TiWCoAl6 (P2, no. 3) by DFT-r2SCAN => density of states within about 0.2 eV of the Fermi energy 0.552 states/eV per atom
MoSbF6 (R-3, no. 148) by DFT-PBEsol => calculated E_gap 1.4 eV
LiMgBi (Cmcm) by rev-vdW-DF2 => density of states within about 0.2 eV of the Fermi energy 0.445 states/eV per atom
C20H14N2O8 (P-1, no. 2) by rVV10 (remark: without LO-TO splitting) => highest-frequency Γ mode without LO–TO splitting 3132 cm⁻¹
SrInB2O6 (R-3, no. 148) by RPA@r2SCAN (remark: doubtful: it includes the strain energy of another functional's geometry) => heat of formation -2.4 eV/atom
Sr2AgHgBi2 (P3m1, no. 156), under biaxial strain of +0.75% in the (0001) plane by DFT (LDA) => density of states within about 0.4 eV of the Fermi energy 0.276 states/eV per atom
K2HgGeSe4 (I-42m, no. 121) by DFT-HSE06 => heat of formation -0.8 eV/atom
SrV2O6 (P-31m) by DFT-r2SCAN => harmonic average of the effective mass of holes over crystal directions 1.151 m_0
Cu4FeAl5 (P4/mmm, no. 123) by DFT-HSE06 (remark: doubtful: it includes the strain energy of another functional's geometry) => heat of formation -0.1 eV/atom
Ta3V2Mo4 (P-3m1) by MACE-MPA-0 (machine-learned potential) => VRH shear modulus G 73.75 GPa, polycrystalline Young's modulus (Hill) 202.2 GPa, elastic stiffness constant C11 346.4 GPa, elastic stiffness constant C12 193.1 GPa, elastic stiffness constant C13 228.7 GPa, elastic stiffness constant C33 356.4 GPa
Ba2MgN6Ge6O6 (R-3, no. 148) by DFT-HSE06 => atomic volume 15 Å³/atom
PbCd2SeTe2 (I4/mmm, no. 139), using the PbGe2SeTe2 cell parameters by DFT-r2SCAN => average nearest-neighbor distance 2.964 Å, avg. NN distance at the Cd site (6 neighbors) 3.018 Å
MoPt2Co (Cmcm, no. 63) by DFT (LDA) => density of states within about 0.2 eV of the Fermi energy 1.079 states/eV per atom, spin polarisation in the vicinity of the Fermi level -24.52 %, highest spin magnetic moment among all atomic sites 0.522 μ_B
Au2InBi2 (P6_3/mmc, no. 194) by PET-OMAD-S (machine-learned potential) => atomic volume 26 Å³/atom
BaYb2NiO5 (Immm), +1.5% uniaxial strain along [001] by PET-OMat-S (machine-learned potential) => atomic volume 14 Å³/atom; vs observed: unstrained BaYb2NiO5 (Immm): volume 13.11 Å³/atom (diffraction)
Ag3LaGa2O6 (C2/m, no. 12), +1% [100] uniaxial strain by DFT-HSE06 => calculated Eg (direct) 2.236 eV, strain energy Es 0.645 meV atom⁻¹, uniaxial stress σ (positive in tension) 1.470 GPa
C10H10O4Te2 (P-1) by HSE06+D3 => atomic volume 12 Å³/atom
TiNiPt2AlGa (Amm2) by MACE-MPA-0 (machine-learned potential) => atomic volume 14 Å³/atom
V2ZrPd4Ge2Si2 (Immm), on the lattice of Hf2ZrPd4Ge2Si2 by DFT-PBEsol => average nearest-neighbor distance 2.433 Å, avg. NN distance at the V site (13 neighbors) 2.941 Å
NaAgTa2N4 (P1, no. 1) by DFT-r2SCAN => harmonic average of the effective mass of holes over crystal directions 1.358 m_0, energy relative to the I-4 ordering 0.931 meV atom⁻¹
UZnGa (P6_3/mmc, no. 194) by PBEsol+D3(BJ)-ATM => atomic volume 17 Å³/atom
Cu3Au-type PdCu3, +0.75% [110] uniaxial strain by WC (remark: doubtful: the k-mesh, or the interpolation on it, may be too coarse) => density of states within about 0.2 eV of the Fermi energy 0.371 states/eV per atom, average electron speed at the Fermi level 7.007 10⁵ m/s
Cd3SbCl3 (Pm-3m, no. 221) by DFT-r2SCAN => bulk modulus 51 GPa
PdHg2Zn2 (R-3m) by PET-OMat-S (machine-learned potential) => atomic volume 18 Å³/atom
Sr2La2NiW2O12 (R-3m, no. 166), pressurized to 5 GPa by DFT-HSE06 => calculated E_gap 3.9 eV
CuAg2O (C2/m, no. 12) by DFT-r2SCAN => density of states within about 0.2 eV of the Fermi energy 0.241 states/eV per atom
Ge4SnSTe4 (R-3m, no. 166) by DFT-r2SCAN => atomic volume 26 Å³/atom
CsKLaBiSe4 (P2/m) by DFT-HSE06 => calculated Eg (direct) 2.525 eV, harmonic average of the effective mass of holes over crystal directions 0.714 m_0
LaZnPO (R-3m, no. 166) by sX-LDA => calculated Eg (direct) 1.739 eV; vs observed: LaZnPO (P4/nmm): band gap 1.5 eV (approximate)
silica (Cc, no. 9), +4.5% [010]/[001] shear strain by DFT-HSE06 => average electron effective mass 0.57 m_0; vs observed: SiO2 (amorphous): electron mass 0.5 m_e (film, tunnelling effective mass, thermally grown thin oxide, Fowler-Nordheim tunnelling)
MoPt3 (I4/mmm, no. 139) by DFT-PBEsol => density of states within about 0.2 eV of the Fermi energy 0.780 states/eV per atom, average electron speed at the Fermi level 4.208 10⁵ m/s
CoNi4Au3 (Cmmm) by EAM (force field) => atomic volume 13 Å³/atom